formula & space group & system & method & remark & result & measured \\
\hline
monoclinic NaCuH₂S₂ & Pm & - & PBE0 & - & calculated VBM–CBM gap 3.69 eV & - \\
Cu9In2Ge & P4/mmm & - & r2SCAN+SOC & - & density of states within about 0.4 eV of the Fermi energy 0.294 states/eV per atom & - \\
triclinic Ta₂O₅ & P1̄ & - & LDA+U & - & calculated minimum direct energy gap 3.501 eV & Ta2O5 (Amm2): band gap 4.0 eV (powder, diffuse reflectance) \\
tetragonal MgTe & P4₂/mnm & - & HSE06+BSE & - & reflectivity R(λ = 589 nm) 21.50 %; 589 nm refractive index 2.729 & - \\
trigonal Nb₃CrAl₂Si₂ & P3m1 & - & MS0 & - & volume per atom 16.6 Å³/atom & - \\
orthorhombic SnGa₂GeP₄ & Fmm2 & - & HSE & doubtful: it includes the strain energy of another functional's geometry & heat of formation -0.09 eV/atom & - \\
orthorhombic U & Cmcm & - & GGA-PBEsol & - & volume per atom 19.1 Å³/atom & volume 20.58 Å³/atom (diffraction) \\
orthorhombic TaIr & Pmma & - & optB88-vdW & - & density of states within about 0.4 eV of the Fermi energy 0.775 states/eV per atom & - \\
trigonal InAl₃AsSb₃ & P3m1 & - & HSE12s & - & calculated minimum direct energy gap 0.938 eV & - \\
tetragonal CoFeAs & P4/nmm & - & GGA-PBEsol & - & heat of formation -0.17 eV/atom & - \\
tetragonal Mn₂Ga₅ & P4/mbm & biaxial ε_∥ = +1.2%, (110) plane & HSE & - & calculated VBM–CBM gap 0.00 eV & - \\
trigonal In₃BN₂P₂ & P3m1 & - & HSE & - & density of states within about 0.2 eV of the Fermi energy 0.053 states/eV per atom & - \\